Calculated properties

According to PBE spin-spin tensor, the NV⁻ center in 3C-SiC with one side and one back Sn atom under (+2, +2, 0)% strain has a zero-field splitting D of 1528 MHz and a rhombic splitting E of 99.1 MHz.
At the learned potential, on a structure that it relaxed and DFT didn't level, a (11-20) slab of nickel zinc antimonide Ni₄ZnSb₂ (R3m) shows an adsorption energy of H by a learned potential, on a structure that it relaxed and DFT didn't of -0.55 eV.
At the GW (G0W0@r²SCAN) level, La₃SbSe₃ (Cc) (start: r²SCAN) shows a computed band gap of 1.5 eV.
According to r²SCAN+rVV10, indium antimonate (P2₁/c) has a density of 6.86 g/cm³, an energy above competing phases of -98 meV/atom and a cohesive energy of 4.60 eV/atom. Experimentally, InSbO4 (monoclinic) has a density of 6.89 g/cm³.
At the r²SCAN level, CaBe2Ge2-type Pt₂BaAs₂ (102) shows a work function of 3.9 eV.
According to r²SCAN, interstitial H in ZrTa3C4 (Pm-3m) has a binding energy of one added H atom of -1.85 eV, a volume that one added H atom takes up of 3.5 Å³ and a change of the cell's net moment with one H atom added of 0.00 μB.
According to VASP (PBEsol with hybrid band edges), Zn-doped CuGaO₂ (10^15 cm⁻³) grown at 900 °C with an anion share of 0.9 and a Cu share of 1 has a log10 of the compensating charge per cm³ of 19.39.
At the r²SCAN level, ScTa3N6 (C2/m) shows a formation energy of -1.3 eV/atom.
According to PET-MAD, a (10-10) slab of YNi₄Cu intermetallic (P-6m2) has an adsorption energy of whole N2 by a learned potential, which relaxed the structures of -1.56 eV.
According to r²SCAN, Y2GaBr (P-3m1) (remark: the magnetic order is undecided) has a magnetic moment of 0.1 μB/atom.
At the r²SCAN level, a neutral Se vacancy in chalcopyrite CuBSe2 (I-42d) (Se-rich) shows a formation energy of 2.7 eV.
At the HSE06 level, beta-NaFeO2-type lithium selenogallate shows a computed least direct gap of 3.26 eV. Experimentally, LiGaSe2 (Pna21) has a band gap of 3.66 eV (at 80 K, from the optical absorption edge, on a single crystal).